Formula & Symmetry & System & Theory & Result & experiment \\
\hline
MgBe2Te3 & Cmc21 & - & HSE06 hybrid DFT & calculated direct gap Eg^dir 3.36 eV & - \\
brannerite-type ZnV2O6 & C2/m & start: r²SCAN & G0W0 from r2SCAN & minimum over k of Ec(k) − Ev(k) in r2SCAN-based G0W0 4.04 eV; energy difference between the lowest direct and fundamental quasiparticle gaps (G₀W₀, r²SCAN starting point) 0.02 eV & smallest direct gap = 2.6 eV (powder, diffuse reflectance) \\